Within PBEsol, CoPtAl$_{2}$ in P4/mmm, tetragonal (at 6 GPa) is found to have a calculated band gap of 0.00 eV.
In experiments on HfSe2 (P-3m1), the band gap is 1.1 eV. 1T-HfSe2 in P-3m1 was studied in GW (G0W0 from PBE), where its calculated band gap equals 0.97 eV.
In$_{3}$As$_{2}$Sb in Cm, monoclinic was studied in WC, where its calculated band gap equals 0.00 eV.
KAlNb2O6 in P4/mmm was studied in r2SCAN, where its calculated band gap equals 0.00 eV.
Within PBEsol, YInN2 in R-3m is found to have a calculated band gap of 1.03 eV.
Within HSE03, CuPt-ordered Ga$_{0.5}$Al$_{0.5}$As (-2.25% uniaxial strain along [0001], other dimensions held) is found to have a calculated band gap of 1.58 eV.
Experimentally, Fe3Se4 (C2/m) has a band gap of 0 eV (metallic, no gap). monoclinic Fe$_{3}$Se$_{4}$ (spins ferromagnetic) was studied in HSE06, where its calculated band gap equals 0.00 eV.
Experiment gives unstrained Lu (P63/mmc) a band gap of 0 eV (a metal, no gap). Within PBEsol, Lu in P63/mmc (-2.25% uniaxial strain along [0001], other dimensions held) is found to have a calculated band gap of 0.00 eV.
Within HSE06, CoI$_{2}$ in P-3m1, trigonal (remark: doubtful: the run may have ended in a false, metastable or unconverged electronic or spin state) is found to have a calculated band gap of 0.00 eV.
Within HSE06, ordered ZnHf$_{0.5}$Zr$_{0.5}$O$_{3}$ in Fm-3m, cubic is found to have a calculated band gap of 0.00 eV.
Within LAK, Sr$_{2}$ZrSnO$_{6}$ in P4/mmm, tetragonal (at 6 GPa) is found to have a calculated band gap of 3.83 eV.
Al$_{3}$P$_{2}$As in I-4m2, tetragonal was studied in HSE06, where its calculated band gap equals 2.21 eV.
CuAlTi2O6 in R3 (+2.4% biaxial strain in the (0001) plane, other dimensions held) was studied in r2SCAN, where its calculated band gap equals 1.09 eV.
ordered Hg$_{0.5}$Zn$_{0.5}$O in R3m, rhombohedral was studied in TPSS, where its calculated band gap equals 0.00 eV.
Within HSE06@PBE, scheelite-type NaO$_{4}$I in I4$_{1}$/a, tetragonal (-3% biaxial strain in the (001) plane) is found to have a calculated band gap of 3.92 eV.
In experiments on YTaO4 (phase not stated), the optical gap is 5.1 eV (absorbance spectrum). Within r2SCAN, YTaO$_{4}$ in P-4m2, tetragonal is found to have a calculated band gap of 2.86 eV.